We ran PBEsol on Ag2HgPbTe4 [I-42m] and found that its minimum optical phonon frequency ω_min at the Γ point (imaginary modes negative) is 25.77 cm^-1.

We ran PBEsol on Al4InN3P2 [R3m, #160] and found that its minimum optical phonon frequency ω_min at the Γ point (imaginary modes negative) is 56.71 cm^-1.

When La2GeMoO8 [I-4] (+1.6% biaxial strain in the (001) plane) is calculated with r2SCAN, the low-frequency dielectric constant is 16.6.

We ran r2SCAN on BaBiO6P [P312, #149] (remark: without LO-TO splitting) and found that its highest Γ-point phonon frequency is 713 cm^-1.

When GaLiS2 [P-4m2, #115] is calculated with PBEsol+SOC (remark: doubtful), the directionally averaged hole effective mass (harmonic mean) is 0.688 m_e.

As measured, unstrained HfO2 (monoclinic, P21/c) has a band gap of 5.7 eV. When monoclinic HfO2 [P21/c] (+1% uniaxial strain along [001]) is calculated with OFR2, the theoretical bandgap energy is 4.08 eV.

When AlAsInSb [R3m, #160] is calculated with PET-OMat-S (machine-learned potential), the volume is 29.9 Å3/atom.

When GaO6Sr2Ta [C2/m, #12] (in the Sr2InTaO6 lattice) is calculated with TPSSh, the theoretical bandgap energy is 4.76 eV.

We ran r2SCAN on TiRuAl [Cmcm] and found that its volume is 15.2 Å3/atom.

We ran HSE12s on CaLaS2 [P4/mmm, #123] and found that its theoretical bandgap energy is 0.00 eV.

We ran MACE-MPA-0+D3(BJ) (machine-learned potential) on O9Se4 [R-3, #148] and found that its bulk modulus B0 is 34 GPa.

Measurements on AsGa (phase not stated) find a band gap of 1.43 eV (near room temperature). When 2H-AsGa is calculated with N12, the theoretical bandgap energy is 0.49 eV.

We ran r2SCAN on Ge4MoW [Cmmm, #65] and found that its formation enthalpy is 0.01 eV atom⁻¹.

We ran PET-OMAD-S (machine-learned potential) on In3GaAs2Bi2 [Pmm2] and found that its bulk modulus B0 is 44 GPa.

When Cu2GaTi [Fm-3m, #225] is calculated with r2SCAN-L, the electronic DOS in a window of about ±0.2 eV centered on the Fermi energy is 0.420 states/eV per atom and the average vF is 4.948 10⁵ m/s.

We ran MACE-MPA-0 (machine-learned potential) on Co2MnTa2V [C2/m, #12] and found that its formation enthalpy is -0.27 eV atom⁻¹.

When Cd2HfO4 [C2/m, #12] (+0.75% (001) biaxial strain) is calculated with PET-MAD-S 1.6 (machine-learned potential) (remark: without LO-TO splitting), the highest Γ-point phonon frequency is 685 cm^-1.

We ran vdW-DF3-opt1 on BrCs2KO [P4/mmm, #123] and found that its minimum optical phonon frequency ω_min at the Γ point (imaginary modes negative) is -29.82 cm^-1.

Experiment gives LaScO3 (Pnma) a band gap of 6.0 eV (onset of optical conductivity). When LaScO3 [P-6m2] is calculated with PBE0, the theoretical bandgap energy is 3.65 eV.

We ran LDA on NaAg3ZrSe4 [P-43m] and found that its formation enthalpy is -0.66 eV atom⁻¹.

We ran optB86b-vdW on InN4ScY2 [P4/mmm, #123] (biaxially strained by +3% in the (001) plane, cell otherwise fixed) and found that its strain energy per atom is 27.50 meV per atom and its average in-plane stress (tensile positive) is 10.28 GPa.

When Sr2ZrPbO6 [Pm] is calculated with SevenNet-0 (machine-learned potential), the minimum optical phonon frequency ω_min at the Γ point (imaginary modes negative) is 56.33 cm^-1.

When Ta5V [Cmmm] is calculated with PBEsol, the θD^el is 260.1 K.

We ran r2SCAN on CuGa3P2Te2 [P-4m2, #115] (remark: doubtful) and found that its effective mass of electrons is 0.16 m_e.